compound	symmetry	method	average volume per atom [Å^3/atom]	lab value
trigonal GaTiO3	P-3	r2SCAN meta-GGA	13.4	-
Ag3VO4	C2/c	r2SCAN+rVV10	14.1	volume 14.58 Å³/atom (100 K, diffraction)